Q: What does DFT-PBE give for monoclinic LaLuO3 (space group C2/m, #12) ([010] axis strained uniaxially by +0.75%)?
A: The mean electron effective mass is 1.32 electron masses.

Q: What does DFT (LDA) give for tetragonal ordered In0.25Ga0.25Al0.5N (space group P-42m, #111) ([001] axis strained uniaxially by +0.8%)?
A: The mean electron effective mass is 0.21 electron masses.

Q: What does GLLB-SC give for monoclinic ordered W0.25Mo0.75S1.5Se0.5 (space group Pm, #6) ([010] axis strained uniaxially by -0.5%) (remark: doubtful)?
A: The mean electron effective mass is 0.73 electron masses.

Q: What does DFT-PBE give for Ba2InNbO6 (space group P4/mmm) (+1% biaxial strain in the (001) plane) (remark: doubtful)?
A: The mean electron effective mass is 0.47 electron masses.

Task: estimate the DFT-PBEsol result for monoclinic ordered Sn0.5Si0.5O2 (space group P2, #3) ([010] axis strained uniaxially by -2%).
Answer: mean electron effective mass 0.45 electron masses

Task: estimate the rev-vdW-DF2 result for a 2D sheet of SnSSe (+2.25% in-plane uniaxial strain perpendicular to the shortest lattice vector, other dimensions fixed).
Answer: mean electron effective mass 0.36 electron masses

Q: What does AM05 give for monoclinic LaLuTaNbO8 (space group P2, #3) (+2% biaxial strain parallel to (010), zero out-of-plane strain)?
A: The mean electron effective mass is 2.45 electron masses.

Q: What does DFT-PBE give for BeLu2P2S (space group P-6m2)?
A: The mean electron effective mass is 0.56 electron masses.

Q: What does DFT (r2SCAN) give for Na2TaNbO6 (space group P4/mmm) (remark: doubtful)?
A: The mean electron effective mass is 0.43 electron masses.

Q: What does DFT-PBEsol give for InGa2AlS6 (space group R3)?
A: The mean electron effective mass is 0.11 electron masses.

Task: estimate the DFT-PBEsol result for monoclinic Li3CuC2O6 (space group C2/m, #12) (under 12 GPa).
Answer: mean electron effective mass 1.42 electron masses

Task: estimate the DFT (LDA) result for hexagonal ScN (space group P63/mmc, #194) (+1.5% biaxial strain parallel to (0001), zero out-of-plane strain) (remark: doubtful: the gap is so narrow that the bands may be inverted).
Answer: mean electron effective mass 0.33 electron masses

Task: estimate the DFT-PBEsol result for rhombohedral ordered Ga0.8Al0.2P (space group R3m, #160) (shear strain of +4.5% between the [11-20] and [1-100] directions).
Answer: mean electron effective mass 0.37 electron masses

Q: What does DFT-PBE give for rhombohedral ordered Mg0.5Zn0.5O (space group R3m, #160)?
A: The mean electron effective mass is 0.23 electron masses.

Q: What does DFT-PBE give for monoclinic ordered Hf0.75Zr0.25Se2 (space group C2/m, #12) ((100)-plane biaxial strain: -1%) (remark: doubtful)?
A: The mean electron effective mass is 0.40 electron masses.

Q: What does DFT (LDA) give for orthorhombic CdInGaO4 (space group Imma, #74)?
A: The mean electron effective mass is 0.14 electron masses.

Task: estimate the optB88-vdW result for lithium formate monohydrate (LiCH3O3) (-1.5% biaxial strain parallel to (001), zero out-of-plane strain).
Answer: mean electron effective mass 2.86 electron masses

Q: What does LDA+U give for monoclinic ordered Ba0.5Sr0.5TiO3 (space group Pm, #6) (uniaxial strain ∥ [100]: +3%, transverse dimensions constant)?
A: The mean electron effective mass is 0.87 electron masses.

Q: What does PBE+D3(BJ) give for Na2In2O3Se (space group Imm2) (remark: doubtful: the gap is so narrow that the bands may be inverted)?
A: The mean electron effective mass is 0.10 electron masses.

Task: estimate the DFT (LDA) result for h-BN (space group P63/mmc, #194).
Answer: mean electron effective mass 0.50 electron masses

Q: What does DFT-PBEsol give for trigonal CSi3O8 (space group P3m1, #156)?
A: The mean electron effective mass is 0.61 electron masses.

Q: What does DFT-PBE give for GaAl2N3 (space group Cm) (-0.5% biaxial strain in the (001) plane)?
A: The mean electron effective mass is 0.26 electron masses.

Q: What does DFT-PBEsol give for LuVS4 (space group I41/amd) (-3% uniaxial strain along [110])?
A: The mean electron effective mass is 0.51 electron masses.

Task: estimate the vdW-DF-C09 result for hexagonal MgAl2SiO6 (space group P-6m2, #187).
Answer: mean electron effective mass 0.37 electron masses

Q: What does DFT (LDA) give for trigonal ordered WS1.25Se0.75 (space group P3m1, #156) ((0001)-plane biaxial strain: -3%)?
A: The mean electron effective mass is 0.42 electron masses.

Task: estimate the DFT-PBEsol result for AlTaO4 (space group Cmc21) (at 5 GPa) (remark: doubtful).
Answer: mean electron effective mass 2.05 electron masses

Task: estimate the mBJ result for rhombohedral NiHfO3 (space group R3c, #161) (using the NiTiO3 cell parameters) (remark: doubtful).
Answer: mean electron effective mass 5.90 electron masses

Task: estimate the PBE+D4 result for rhombohedral GaP (space group R-3m, #166) ((11-20)-plane biaxial strain: -1%) (remark: doubtful).
Answer: mean electron effective mass 0.28 electron masses
In experiments on GaP (F-43m), the electron mass is 0.25 m_e (n-type, cyclotron mass, B along [100], pulsed-field cyclotron resonance).

Q: What does DFT-PBE give for chalcopyrite CuGaS2?
A: The mean electron effective mass is 0.11 electron masses.
Experiment gives CuGaS2 (I-42d) an electron mass of 0.13 m_e (phase-shift-difference).

Task: estimate the DFT-PBEsol result for rhombohedral GaAlO3 (space group R32, #155) ((11-20)-plane biaxial strain: -2.4%).
Answer: mean electron effective mass 0.34 electron masses

Q: What does r2SCAN+rVV10 give for beta-BiI (space group C2/m)?
A: The mean electron effective mass is 0.20 electron masses.
Measurements on it find an electron mass of 0.15 m_e (2.6e+18 carriers per cm³, in the basal plane, Shubnikov-de Haas cyclotron mass).

Q: What does DFT-PBE give for rhombohedral AgSbS2 (space group R-3, #148) (remark: doubtful: the gap is so narrow that the bands may be inverted)?
A: The mean electron effective mass is 0.43 electron masses.